Calculated properties

| Crystal | Space group | System | observed | Method | Theoretical widest gap near the Fermi level [eV] | Theoretical gap between filled and empty levels [eV] | Net spin moment of the cell [μB] |
|---|---|---|---|---|---|---|---|
| Ruddlesden-Popper Sr2TiO4 | I4/mmm | Mn substituting for Ti, 1 in 5 | undoped Sr2TiO4 (Ruddlesden-Popper n=1 layered perovskite, tetragonal, I4/mmm): band gap 3.33 eV (powder, UV-Vis diffuse reflectance) | DFT-HSE06 | 3.419 | 3.419 | 3 |